compound & space group & case & functional & remark & highest zone-center phonon frequency [cm⁻¹] & observed \\
\hline
tin silicide (Sn3Si5) & P-43m, #215 & ε_[111] = -1.2%, uniaxial & GGA-PBEsol & without LO-TO splitting & 433 & - \\
PtAgCu4 intermetallic & Cm, #8 & - & PET-OMat-S (machine-learned potential) & without LO-TO splitting & 219 & - \\
sodium nickel antimonide (NaNi4Sb12) & Im-3, #204 & - & PET-OMat-S (machine-learned potential) & without LO-TO splitting & 200 & - \\
yttrium lutetium aluminum nitride (YLu2AlN4) & R3m, #160 & - & SevenNet-l3i5 (machine-learned potential) & without LO-TO splitting & 636 & - \\
indium gallium phosphide (InGaP2) & P3m1, #156 & - & DFT-LDA & without LO-TO splitting & 363 & InGaP2 (alloy, F-43m): highest zone-centre phonon 372 cm⁻¹ (infrared transmission) \\
ScGe2TaO6 & Pmm2 & - & MACE-MPA-0 (machine-learned potential) & without LO-TO splitting & 765 & - \\
TiSiC2 & P63mc & -3% biaxial strain in the (0001) plane, other dimensions held & PET-MAD-S 1.6 (machine-learned potential) & without LO-TO splitting & 876 & - \\
CdZn3SO3 & Pm, #6 & - & PET-OMat-S (machine-learned potential) & without LO-TO splitting & 507 & - \\